Computed values

HSE run on Li5NCl2 (space group R-3m), +1.5% uniaxial strain along [1-100], other dimensions held finished: computed energy gap = 3.1 eV
GGA-PBEsol run on ilmenite magnesium metastannate, at a pressure of 3 GPa finished: cell length a = 5.252 Å, lattice constant c = 13.98 Å, density = 5.701 g/cc, mean NN distance = 2.034 Å, average distance from the Sn site to its 6 nearest neighbors = 2.082 Å [experiment: MgSnO3 (ilmenite, R-3) at ambient pressure: a = 5.25, c = 14.09 Å (X-ray diffraction)]
GGA-PBEsol run on WTiO5 (space group Pmn2_1) finished: d_max from Ti to its first coordination shell = 1.697 Å
RPBE run on La3Ge2N3O4 (space group Immm) finished: E_f = -1.7 eV per atom
DFT-LDA run on double perovskite strontium zinc tungstate (space group P2_1/c), -2% (001) biaxial strain finished: mean atomic volume = 12 A^3/atom [experiment: unstrained Sr2ZnWO6 (P21/c): volume = 12.52 Å³/atom (diffraction)]
GGA-PBEsol run on NiRu3Si4 (space group Pm), -3.6% biaxial strain in (100), no Poisson relaxation finished: density of states within about 0.2 eV of the Fermi energy = 0.355 states/eV per atom, average in-plane stress (tensile positive) = -21.59 GPa
AM05 run on Zn9Co2K (space group P6/mmm), at a pressure of 3 GPa (remark: doubtful: the cell's symmetry or starting geometry may have kept it from a lower structure) finished: density of states within about 0.4 eV of the Fermi energy = 0.542 states/eV per atom
HSE06@PBE run on KNO3 (space group R3m), +1% uniaxial strain along [1-100] finished: computed direct band gap = 5.087 eV